{"compound": "Ca2In", "space_group": "Pnma", "method": "r2SCAN", "mean density of states in a window of roughly ±0.4 eV centred on EF [states/eV per atom]": 0.727}
{"compound": "Hf3SiO", "space_group": "Cmcm", "method": "r2SCAN", "volumetric mass density [g/cm^3]": 12.26, "average nearest-neighbor distance [Å]": 2.345, "length of lattice vector a [Å]": 3.430, "b lattice parameter [Å]": 10.96, "unit-cell edge length c [Å]": 8.351, "average distance from the Hf site to its 2 nearest neighbors [Å]": 2.296}
{"compound": "LiMg2La", "space_group": "Fm-3m", "method": "v2-sregTM", "mean density of states in a window of roughly ±0.2 eV centred on EF [states/eV per atom]": 0.618, "Fermi velocity averaged over the Fermi surface [10⁵ m/s]": 3.425}
{"compound": "Mg5HgSTe5", "space_group": "Pmm2", "system": "keeping the Cd5HgSTe5 lattice", "method": "MVS", "electron effective mass m* [m₀]": 0.26}
{"compound": "Ta3Cr4", "space_group": "I4/mmm", "system": "keeping the Ta3Nb4 lattice", "method": "MVS", "spin polarisation near the Fermi level [%]": -7.50, "maximum local spin moment [μB]": 3.280}
{"compound": "InAl4As4Sb", "space_group": "I-4m2", "system": "+1.6% biaxial strain in the (001) plane", "method": "GFN1-xTB (tight binding)", "ΔE vs. the undeformed cell [meV per atom]": 1.399, "direction-averaged in-plane stress σip (positive for tension) [GPa]": 0.562}
{"compound": "In4PSb3", "space_group": "I-42m", "method": "SOGGA", "incompressibility [GPa]": 49}
{"compound": "HgInAs", "space_group": "C2/m", "system": "keeping the HgInSb lattice", "method": "TM", "calculated band gap [eV]": 0.00}
{"compound": "RbY2TlSe4", "space_group": "P-6m2", "method": "MACE-MPA-0 (machine-learned potential)", "Hill-averaged shear modulus GH [GPa]": 20.37, "VRH-averaged elastic modulus E [GPa]": 51.13, "single-crystal elastic constant C11 [GPa]": 64.74, "single-crystal elastic constant C12 [GPa]": 20.19, "single-crystal elastic constant C13 [GPa]": 20.10, "single-crystal elastic constant C33 [GPa]": 63.03}
{"compound": "TiCr5Ge2", "space_group": "P-4m2", "system": "at p = 12 GPa", "method": "r²SCAN-L", "mean density of states in a window of roughly ±0.2 eV centred on EF [states/eV per atom]": 0.650}
{"compound": "CdHgZn6Te8", "space_group": "Cm", "system": "uniaxial [010] strain of -3%", "method": "r2SCAN", "calculated smallest direct gap [eV]": 0.962}
{"compound": "Zr4TiIn5", "space_group": "P4/mmm", "method": "AM05", "reflectivity at 589 nm [%]": 48.07, "refractive index n (λ = 589 nm)": 3.149, "Im(ñ) at 589 nm": 2.653, "refractive index n (λ = 193 nm)": 0.804, "Im(ñ) at 193 nm": 2.661}
{"compound": "ScCr2Ge2", "space_group": "I4/mmm", "method": "PBEsol", "mean density of states in a window of roughly ±0.2 eV centred on EF [states/eV per atom]": 0.513, "maximum local spin moment [μB]": 1.782}
{"compound": "Sr3MoO6", "space_group": "P21/c", "system": "at 2 GPa", "method": "r2SCAN", "length of lattice vector a [Å]": 5.791, "b lattice parameter [Å]": 6.049, "unit-cell edge length c [Å]": 10.12, "volumetric mass density [g/cm^3]": 5.196, "average nearest-neighbor distance [Å]": 2.084, "shortest center-to-vertex distance in the O coordination polyhedron [Å]": 1.920}
{"compound": "Mg5MnPt6", "space_group": "Immm", "method": "r²SCAN+rVV10", "remark": "not the ground state", "mean density of states in a window of roughly ±0.4 eV centred on EF [states/eV per atom]": 0.229, "spin polarisation near the Fermi level [%]": -7.26, "maximum local spin moment [μB]": 4.204}
{"compound": "Ga7AlTeSe7", "space_group": "P3m1", "method": "rev-vdW-DF2", "cell volume per atom [Å^3/atom]": 25.7}
{"compound": "β-MoGe2", "space_group": "I4/mmm", "system": "+3% uniaxial strain along [100], other dimensions held", "method": "PET-OMat-S (machine-learned potential)", "ΔE vs. the undeformed cell [meV per atom]": 11.69, "stress along the uniaxial loading direction (positive for tension) [GPa]": 7.862}
{"compound": "Ga2SiO5", "space_group": "Cmcm", "method": "HSE06", "calculated band gap [eV]": 5.08}
{"compound": "NaAg2AlH6", "space_group": "Fm-3m", "method": "HSE06", "cell volume per atom [Å^3/atom]": 10.8}
{"compound": "Cs3AlF6", "space_group": "Fm-3m", "method": "HSE06", "cell volume per atom [Å^3/atom]": 20.3, "measured": "volume 20.26 Å³/atom (diffraction)"}
{"compound": "Ti5Ta", "space_group": "P-62m", "system": "[0001] axis strained by +2.4%, remaining dimensions unchanged", "method": "r²SCAN+SOC", "mean density of states in a window of roughly ±0.2 eV centred on EF [states/eV per atom]": 1.385, "ΔE vs. the undeformed cell [meV per atom]": 6.870, "stress along the uniaxial loading direction (positive for tension) [GPa]": 5.008}
{"compound": "TiV5W2", "space_group": "I4/mmm", "method": "MACE-MPA-0 (machine-learned potential)", "softest optical mode frequency at q = 0 (negative if unstable) [cm⁻¹]": 122.7}
{"compound": "HfNb2Si2C5", "space_group": "P3m1", "method": "PBEsol", "ΔEf [eV/atom]": 0.05}
{"compound": "Kr", "space_group": "Im-3m", "method": "RS-DDH+SOC", "calculated smallest direct gap [eV]": 11.63, "measured": "Kr (solid, Fm-3m): band gap 11.62 eV (4.2 K, exciton absorption series limit)"}
{"compound": "Sb2Ga2Se3Te3", "space_group": "P2/m", "system": "sheared by +5.4% between the [010] and [100] axes", "method": "r²SCAN+D3(BJ)", "mean density of states in a window of roughly ±0.2 eV centred on EF [states/eV per atom]": 0.327, "ΔE vs. the undeformed cell [meV per atom]": 7.213, "stress in shear [GPa]": 1.546}
{"compound": "C16H6S6", "space_group": "C2/c", "system": "at 1.5 GPa", "method": "r²SCAN+D3(BJ)", "hole effective mass mh* harmonically averaged over directions [m₀]": 1.062}
{"compound": "Sn2NbSe5S", "space_group": "Cm", "method": "r²SCAN+D3(BJ)", "calculated band gap [eV]": 0.00}
{"compound": "C34H20F4O2", "space_group": "P-1", "system": "at p = 1.5 GPa", "method": "HSE06+D3(BJ)", "softest optical mode frequency at q = 0 (negative if unstable) [cm⁻¹]": 60.50}
{"compound": "EuPt4Ag", "space_group": "F-43m", "method": "HISS", "remark": "not the ground state", "calculated band gap [eV]": 0.00}
{"compound": "Ba2VO3", "space_group": "C2/m", "method": "PET-OMat-S (machine-learned potential)", "incompressibility [GPa]": 85}
{"compound": "TiAg6Al5", "space_group": "Cmmm", "method": "MS2", "mean density of states in a window of roughly ±0.4 eV centred on EF [states/eV per atom]": 0.423}
{"compound": "BaBi2In2O7", "space_group": "R32", "method": "HSE06", "calculated smallest direct gap [eV]": 4.364}